First-principles data

a (100)-oriented marcasite-type FeSe2 surface (thickness t = 21.2 Å) was studied in DFT-LDA, where its work function φ equals 4.95 eV.

Within r2SCAN+rVV10, a (110)-oriented GeLaPt surface [#109] (thickness t = 7.6 Å) is found to have a work function φ of 3.63 eV.

A nanosheet of Se2SnTe2Zr [#10] (1-layer slab) was studied in DFT-LDA, where its work function φ equals 5.53 eV.

Experiment gives Si2Ti (Fddd) a work function of 3.95 eV. Within revPBE, a (001)-oriented C54 Si2Ti surface [#70] (thickness t = 10.7 Å) is found to have a work function φ of 3.60 eV.

Within PW91, a (010)-oriented ordered Mg0.25Cd0.25Zn0.5O surface [#38] (thickness t = 4.0 Å) is found to have a work function φ of 5.65 eV.

a (100)-oriented tetragonal H2Hf surface (thickness t = 3.5 Å) was studied in PBE+SOC, where its work function φ equals 3.02 eV.

Within GGA-PBEsol, a (001)-oriented Cr3S4 surface [#12] (thickness t = 15.5 Å) (remark: not the ground state) is found to have a work function φ of 5.03 eV.

Within PBE+D3(BJ), a nanosheet of CuO2Sn [#99] (3-layer-thick film) (remark: doubtful: the k-mesh, or the interpolation on it, may be too coarse) is found to have a work function φ of 5.12 eV.

In experiments on In (phase not stated), the work function is 4.12 eV (polycrystal or average over low-index faces). Within GGA-PBE, the (110) surface of In [Im-3m] (10.8 Å film) is found to have a work function φ of 3.76 eV.

a (10-10)-oriented AuCu3Sn4 surface [#164] (thickness t = 10.8 Å) was studied in GGA-PBE, where its work function φ equals 4.38 eV.

The (11-20) surface of AuPdSn2 [P-3m1] (6.3 Å film) was studied in GGA-PBE, where its work function φ equals 4.16 eV.

a (100)-oriented D022 Al3Nb surface [#139] (thickness t = 5.8 Å) was studied in rVV10+SOC, where its work function φ equals 4.52 eV.

A (111)-oriented film of Ir2P (approximately 10 Å thick, with Ni on the outermost Ir sites) was studied in GGA-PBE, where its work function φ equals 4.41 eV.

Within GGA-PBE, a (11-20) film of WC (about 9 Å thick, with P for the outermost C) is found to have a work function φ of 5.01 eV.

A (100)-oriented film of Co2FeNi2 (approximately 11 Å thick, indexed in the ordered unit cell, with Mn on the outermost Co sites) was studied in r²SCAN, where its work function φ equals 4.21 eV.

Within DFT-LDA, a nanosheet of ordered Hf0.5Zr0.5STe [#6] (1-layer slab) is found to have a work function φ of 4.94 eV.

A (101)-oriented film of FeNi (t_film ≈ 10 Å, surface ∥ parent {111}_cubic, outermost Fe → Mn) was studied in GGA-PBE, where its work function φ equals 4.70 eV.

Within RPBE, a (110)-oriented CoRuSi2 surface [#123] (thickness t = 4.1 Å) is found to have a work function φ of 4.71 eV.

Within PBEsol+D3, a nanosheet of ordered GaSb0.5As0.5 [#99] (2-layer-thick film) (remark: doubtful) is found to have a work function φ of 4.80 eV.

The (001) surface of CoNiAl2 [P21] (9.1 Å film) was studied in GGA-PBE, where its work function φ equals 4.42 eV.

Within GGA-PBEsol, a (001)-oriented Hf2N3Ti surface [#139] (thickness t = 13.5 Å) is found to have a work function φ of 2.49 eV.

Within optB88-vdW, a (110)-oriented film of BeNi (approximately 11 Å thick, with Ga on the outermost Be sites) is found to have a work function φ of 4.32 eV.

Experimentally, CY2 (R-3m) has a work function of 2.9 eV (polycrystal, photoelectron spectroscopy). a (11-20)-oriented anti-CdCl2-type CY2 surface (thickness t = 3.6 Å) was studied in GGA-PBE, where its work function φ equals 2.64 eV.

Within GGA-PBE, a (110)-oriented L10 PtZn surface (thickness t = 10.2 Å) is found to have a work function φ of 4.65 eV.